Calculated properties

| formula | space group | system | functional | volume [Å^3/atom] | experimental value |
|---|---|---|---|---|---|
| La₂Ni₂Au₃ | C2/m | - | DFT-r2SCAN | 20.0 | - |
| SrCaZr₂O₆ | P4/mmm | - | rigid-ion Morse (force field) | 14.2 | - |
| La₂NBi | P4/nmm | - | DFT-PBEsol | 26.8 | - |
| AuAl | P2₁/m | - | r2SCAN+SOC | 17.0 | - |
| CO2-III | Cmce | - | PET-OMat-S+D3(BJ) (machine-learned potential) | 15.2 | CO2 (Pa-3): volume 14.82 Å³/atom (150 K, diffraction) |
| Ba₂Zn₂Se₃S | C2/m | - | PET-OMat-S+D3(BJ) (machine-learned potential) | 34.0 | - |
| CrPd2O6 | C2/m | no spin | rev-vdW-DF2 | 11.4 | - |
| Cs₂SnPbSe₆ | P1 | +1% equibiaxial strain in (001) | DFT-PBEsol | 35.3 | - |
| Zr₃MoRu₂Si₃ | Amm2 | -1.5% axial strain in the [001] direction | DFT-r2SCAN | 16.0 | - |
| La₄BiAs₂Te | P2/m | - | TM | 31.6 | - |
| Ta₆MoW₄Fe | Imm2 | - | DFT-HSE06 | 16.3 | - |
| Ba3Be3As2PH3 | R3 | +1.6% biaxial strain in the (10-10) plane | DFT-PBEsol | 18.0 | - |
| C₁₂H₁₂Br₄CuN₂ | P1̄ | P = 4 GPa | r2SCAN+D3(BJ) | 10.3 | C12H12Br4CuN2 (P-1) at ambient pressure: volume 12.62 Å³/atom (120 K, diffraction) |
| FeNi₂Ga | P4/mmm | - | DFT-PBEsol | 11.3 | - |
| Zr₂CoGe | P2₁/m | -1% equibiaxial strain in (010) | DFT-r2SCAN | 17.6 | - |
| BaLaFeTaO₆ | I4̄ | -2.4% axial strain in the [100] direction | DFT-PBEsol | 12.8 | - |